Computed values

Compound  Symmetry  Functional  Electronic permittivity by r2SCAN  experimental value
As4 Ga2 Mg1 Si1  I-42m, No. 121  DFT-r2SCAN  10.32  -
needle-like strontium hafnium selenide  Pnma, No. 62  DFT-r2SCAN  7.54  -
cristobalite-type phosphorus oxynitride  I212121, No. 24  DFT-r2SCAN  3.04  -
Br1 O6 Si3  C2/m, No. 12  DFT-r2SCAN  2.15  -
AlPO4  P21  DFT-r2SCAN  2.10  AlPO4 (P3221): electronic permittivity = 2.35 (along c, optical value quoted from Weber's handbook)
monazite-type yttrium orthophosphate  -  DFT-r2SCAN  3.28  -
Cd4 Hg2 Te7 Tl2  Cm, No. 8  DFT-r2SCAN  10.37  -
K1 Na2 Sb1  Fm-3m, No. 225  DFT-r2SCAN  6.76  -
Lu1 Mg1 O6 Sn1 Y1  P21, No. 4  DFT-r2SCAN  3.92  -
P2 S6 Ti1  Fdd2, No. 43  DFT-r2SCAN  5.53  -
Li11 P5 Ti1  Cm, No. 8  DFT-r2SCAN  7.66  -
Ag4 N2 O7  P-4n2, No. 118  DFT-r2SCAN  3.45  -
Cs2 Sn1 Zn1  Cmcm, No. 63  DFT-r2SCAN  8.50  -
Li1 Na1 Pd1 Se2  Cmc21, No. 36  DFT-r2SCAN  8.39  -
HgZnF4  Cmc21  DFT-r2SCAN  2.95  -
Ca2 S4 Sn1  Fdd2, No. 43  DFT-r2SCAN  6.85  -
Ba3Sb2  I-42d  DFT-r2SCAN  9.56  -
lanthanum trifluoride  Pnma, No. 62  DFT-r2SCAN  2.68  -
Mg3 Mo1 N4  C2, No. 5  DFT-r2SCAN  7.49  -
rock salt strontia  -  DFT-r2SCAN  3.52  electronic permittivity = 3.31 (NaCl type)
cadmium telluride  -  DFT-r2SCAN  7.49  electronic permittivity = 7.18 (zincblende)
tungstenite (tungsten disulphide)  P63/mmc, No. 194  DFT-r2SCAN  10.65  WS2 (3R, R3m): electronic permittivity = 6.8 (along c, 77 K, derived from reflectance at 0.83 um, liquid-nitrogen temperature)
magnesium metagermanate  P21/m, No. 11  DFT-r2SCAN  2.94  -
dipotassium oxide  C2/m, No. 12  DFT-r2SCAN  6.18  -